Computed values

crystal  space group  system  method  remark  result  experiment
Rb4MnPd3F12  Cmmm  -  PBE+U  -  heat of formation -2.35 eV/atom  -
GaIn₄P₅  Imm2, no. 44  uniaxially strained by -2.4% along [001]  PBEsol  -  calculated E_g 0.69 eV  unstrained Ga0.2In0.8P (alloy, F-43m): band gap = 1.54 eV (single crystal, 300 K, direct, absorption)
C₃Si  Imm2, no. 44  uniaxially strained by +3% along [100], zero transverse strain  PBEsol  -  mean nearest-neighbour (NN) spacing 1.630 Å; smallest first-neighbour distance of silicon 1.852 Å; distance from silicon to the furthest atom in its first coordination sphere 1.922 Å  -
Ag2HgI4  I-4  +1.2% biaxial strain in the (001) plane  PBEsol  doubtful  ε(0) 9.1  -
Mo₃ReS₈  Imm2, no. 44  -2% (010) biaxial strain  r²SCAN+D3(BJ)  -  distance from molybdenum to the furthest atom in its first coordination sphere 2.429 Å; perpendicular strain ε_⊥ along the (010) normal 1.089 %  -
SbPF10  P-1  -  PBE+D3  doubtful: it includes the strain energy of another functional's geometry  heat of formation -2.31 eV/atom  -
Ge₄SiSn  P3m1, no. 156  -  PET-OMat-S (machine-learned potential)  without LO-TO splitting  highest-frequency Γ mode without LO–TO splitting 366 cm^-1  -
AlB₂N₄Sc  Pm, no. 6  -  PBEsol  -  calculated lowest direct band-gap energy E_dir 2.401 eV  -
MoB  I41/amd  -3.6% biaxial strain in the (110) plane  PET-OMAD-S (machine-learned potential)  -  mean atomic volume 9.6 Å³ per atom  unstrained MoB (I41/amd): volume = 10.23 Å³/atom (diffraction)
BrGaMnSe₂  P2/m, no. 10  -  PBEsol  not the ground state  mean atomic volume 23.5 Å³ per atom  -
double perovskite AlO₆SbSr₂  -  uniaxially strained by +2.25% along [110]  LAK  -  orientationally averaged effective hole mass (harmonic average) 1.011 m_e; ΔE vs. the undeformed cell 5.129 meV/atom; uniaxial tensile stress (negative in compression) 6.342 GPa  -
Br₃Cl₃K₂Ru  R3m, no. 160  +2% (0001) biaxial strain  PET-OMat-S (machine-learned potential)  -  ΔE vs. the undeformed cell 1.482 meV/atom; mean in-plane stress σ_∥ (positive = tensile) 0.368 GPa  -
Ti2Co21B6  Fm-3m  -  PBE  -  mean atomic volume 9.8 Å³ per atom  -
CuWN2  P63/mmc  -  PBEsol  doubtful  mean density of states in a window of roughly ±0.2 eV centred on E_F 0.624 states/eV per atom  -
potassium magnesium hydride  Pm3̄m, no. 221  -0.75% (001) biaxial strain  PBEsol  -  mean atomic volume 12.4 Å³ per atom  unstrained KMgH3 (Pm-3m): volume = 13.04 Å³/atom (diffraction)
Al₄CuIr  P4/mmm, no. 123  -  PET-OMat-S (machine-learned potential)  -  c44 44.84 GPa; Poisson's ratio (Hill) 0.319; polycrystalline P-wave velocity 5.487 km s⁻¹; transverse acoustic velocity v_T in polycrystalline form 2.831 km s⁻¹; Debye temperature derived from elastic moduli 367.1 K  -
C₃Ge₂Nb₃Sn₂  R3m, no. 160  -  r2SCAN  doubtful: it includes the strain energy of another functional's geometry  heat of formation 0.40 eV/atom  -
Ba₃O₁₂Sn₂SrZr₂  I4mm, no. 107  -  SevenNet-0 (machine-learned potential)  -  heat of formation -2.75 eV/atom  -
cubic disodium sulfide  -  (001) plane strained biaxially by +1.6%, remaining dimensions unchanged  RPBE  without LO-TO splitting  highest-frequency Γ mode without LO–TO splitting 190 cm^-1  -
O₄RuW  Cmmm, no. 65  +1% (010) biaxial strain  PBEsol  -  calculated E_g 0.00 eV  -
Ge₂PbSn  P4̄m2, no. 115  uniaxially strained by +0.75% along [100]  PBE  -  mean atomic volume 31.8 Å³ per atom  -
Al₄AsNP₂  R3m, no. 160  -  PET-MAD-S 1.6 (machine-learned potential)  -  lowest Γ-point phonon frequency excluding acoustic modes (imaginary reported as negative) 74.97 cm^-1  -
2H-GeSi  -  +1.2% (0001) biaxial strain  LDA  -  ΔE vs. the undeformed cell 3.906 meV/atom; mean in-plane stress σ_∥ (positive = tensile) 2.482 GPa  -
Be₂CdHgTe₄  P3m1, no. 156  -  PET-OMat-S (machine-learned potential)  -  lowest Γ-point phonon frequency excluding acoustic modes (imaginary reported as negative) 22.37 cm^-1  -
BaN₈Si₄Sr₃  Cm, no. 8  -  revPBE+D3(BJ)  doubtful  effective mass of electrons 0.45 m_e  -
BaSb₂  Pa3̄, no. 205  -  PBEsol  -  mean atomic volume 43.7 Å³ per atom  BaSb2 (P21/m): volume = 35.13 Å³/atom (diffraction)
calcia  -  -  PBE  -  calculated lowest direct band-gap energy E_dir 4.019 eV  smallest direct gap = 7.08 eV (assigned to Γ though others put the least direct gap at X, at an unstated temperature)
CHfSiSn  P3m1, no. 156  -  PBE  -  mean density of states in a window of roughly ±0.2 eV centred on E_F 0.557 states/eV per atom; mean carrier speed at the Fermi energy 2.874 10⁵ m/s  -
tungsten(IV) sulfide  -  ultrathin sheet, +2% in-plane uniaxial strain perpendicular to the shortest lattice vector  GFN1-xTB (tight binding)  -  calculated lowest direct band-gap energy E_dir 2.030 eV  -
O₉SrTa₂Y₂  I4/mmm, no. 139  external pressure of 4 GPa  SevenNet-0 (machine-learned potential)  -  mean atomic volume 13.4 Å³ per atom  -
CNZr₂  R3̄m, no. 166  (0001) plane strained biaxially by +3%, remaining dimensions unchanged  PET-OMat-S (machine-learned potential)  -  ΔE vs. the undeformed cell 36.44 meV/atom; mean in-plane stress σ_∥ (positive = tensile) 14.62 GPa  -
VWN2  Imm2  -2% biaxial strain in the (010) plane  PBEsol  -  mean atomic volume 9.0 Å³ per atom  -